{"formula": "YSc₂InN₄", "sg": "I4̄m2, #119", "xc": "GGA-PBE", "lattice constant a [Å]": 4.679, "c lattice constant [Å]": 9.336}
{"formula": "AlIn₅P₂As₃Sb", "sg": "Cm, #8", "xc": "PET-MAD-S 1.6 (machine-learned potential)", "incompressibility [GPa]": 58}
{"formula": "GaAlP2", "sg": "P-4m2", "case": "neutral Ga vacancy, 32-atom cell", "xc": "GGA-PBE", "remark": "doubtful: the moment doesn't fit the electron count, so bands are partly filled on this k-mesh", "total spin magnetic moment of the cell [μ_B]": 1.889, "largest on-site spin moment [μ_B]": 0.372}
{"formula": "GeSi2C2Sn", "sg": "I-4m2", "case": "neutral C vacancy, 30-atom cell", "xc": "DFT-LDA", "D(E) averaged from about 0.4 eV below to about 0.4 eV above EF [states/eV per atom]": 0.202}
{"formula": "yttrium(III) chloride", "sg": "C2/m, #12", "xc": "PET-OMat-S+D3(BJ) (machine-learned potential)", "atomic volume [Å3/atom]": 30, "measured": "volume = 31.05 Å³/atom (diffraction)"}
{"formula": "rock-salt titanium mononitride", "sg": "Fm3̄m, #225", "case": "Sn on the Ti site, site fraction 1/16", "xc": "PET-MAD-S 1.6 (machine-learned potential)", "substitutional energy [eV]": 6.1}
{"formula": "CoNiAl2", "sg": "P4/mmm", "case": "(110) surface, 6.0 Å film", "xc": "r²SCAN", "work function φ [eV]": 4.9}
{"formula": "platinum(IV) sulfide", "sg": "P3̄m1, #164", "case": "free-standing 2D crystal, 3 layers thick", "xc": "PBE+D3(BJ)", "average distance from each atom to its closest neighbor [Å]": 2.393, "thickness between the outermost atoms [Å]": 11.91, "mean layer spacing [Å]": 4.727}